Simulation summary

PBEsol run on trigonal GaAl2BN4 in P3m1 finished: calculated band gap = 3.5 eV
MACE-MPA-0 (machine-learned potential) run on tetragonal ScGaAlN3 in I4mm, -1.5% uniaxial deformation along [110] finished: energy relative to the unstrained cell = 1.521 meV/atom, uniaxial stress, positive in tension = -3.222 GPa
PBEsol run on trigonal HgZnSe2 in P3m1, +2.4% strain along [1-100], no Poisson relaxation finished: energy relative to the unstrained cell = 3.022 meV/atom, uniaxial stress, positive in tension = 1.834 GPa
HSE06@PBE run on trigonal S in P3_221 finished: calculated smallest direct gap = 3.614 eV
revPBE run on orthorhombic Ag5PS4Cl2 in Amm2 (remark: doubtful) finished: hole mass (harmonic mean over directions) = 1.405 m_e
PBEsol run on orthorhombic TaCoAl in Cmmm, at 1.5 GPa finished: lattice constant a = 3.791 Å, lattice constant b = 11.87 Å, lattice constant c = 3.686 Å, density = 10.69 g/cm³, mean distance to the nearest neighbour = 2.644 Å, shortest distance from Al to its first shell of neighbours = 2.644 Å
PBEsol run on cubic KTaO3 finished: calculated smallest direct gap = 2.705 eV [lab value: smallest direct gap = 4.15 eV (295 K, spectroscopic ellipsometry)]
PBE run on orthorhombic Pb2SbTaO6 in Amm2 (remark: doubtful: it includes the strain energy of another functional's geometry) finished: formation energy = -1.6 eV per atom
PBE+D3(BJ) run on rutile-type SiO2, at 8 GPa finished: lattice constant a = 4.158 Å, lattice constant c = 2.671 Å, density = 4.322 g/cm³, mean distance to the nearest neighbour = 1.760 Å [lab value: SiO2 (stishovite, P42/mnm) at ambient pressure: a = 4.179, c = 2.665 Å (298 K, X-ray diffraction), density = 4.291 g/cm³ (296 K, X-ray diffraction)]
optB88-vdW run on orthorhombic InAlO3 in Imma, fixed LaAlO3 cell finished: calculated smallest direct gap = 1.179 eV
WC run on orthorhombic HfTa3 in Cmmm, +1.5% uniaxial deformation along [001] finished: density of states within about 0.2 eV of the Fermi level = 1.480 states/eV per atom
r²SCAN run on orthorhombic Ca2FeNiO5 in Ima2 finished: largest spin moment on one atom = 3.960 μB